We ran HSE06 hybrid DFT on GdCuOSe in P4/nmm (+2.25% uniaxial strain along [100]) and found that its lowest optical phonon at the zone centre (negative if imaginary) is 49.02 cm⁻¹. We ran r2SCAN meta-GGA on ZrPdGe$_{2}$ in P4/nmm and found that its formation energy is -0.6 eV/atom. We ran HSE06 hybrid DFT on BaAuAl$_{6}$ in P4/mmm and found that its density of states within about 0.2 eV of the Fermi level is 0.219 states/eV per atom. When CuAuTe$_{2}$ in P3m1 is calculated with HSEsol+SOC, the density of states within about 0.2 eV of the Fermi level is 0.516 states/eV per atom and the mean Fermi velocity is 6.518 10⁵ m/s. When Pt2In2Sn in P-3m1 is calculated with PET-MAD-S 1.6 (machine-learned potential), the lowest optical phonon at the zone centre (negative if imaginary) is 47.06 cm⁻¹. We ran HSE06 hybrid DFT on Hf$_{2}$Nb$_{2}$CN in Cmmm and found that its volume is 15 Å³/atom. We ran TASK on Ba3Hf2S7 in I4/mmm and found that its hole mass (harmonic mean over directions) is 0.879 m_e. When Ag in Fm-3m (+1.5% biaxial strain in the (110) plane) is calculated with r2SCAN meta-GGA, the volume is 18 Å³/atom. Measurements on unstrained Ag (Fm-3m) find a volume of 17.05 Å³/atom (293 K, diffraction). We ran r2SCAN meta-GGA on In4P3Sb in I-42m and found that its electron effective mass is 0.05 m_e. We ran r2SCAN meta-GGA on Na$_{2}$MnSnS$_{4}$ in I$\bar{4}$ (+3% biaxial strain in the (001) plane) and found that its volume is 25 Å³/atom. When Cu$_{2}$Co$_{2}$PtNi in P4/mmm (+1% biaxial strain in the (001) plane) is calculated with HSE06 hybrid DFT, the magnetic moment is 0.9 μB/atom. When RhGeO$_{4}$ in Cmmm (+2% uniaxial strain along [010]) is calculated with DFT-LDA, the density of states within about 0.2 eV of the Fermi level is 0.503 states/eV per atom, the energy relative to the unstrained cell is 6.580 meV/atom and the uniaxial stress, positive in tension is 10.36 GPa.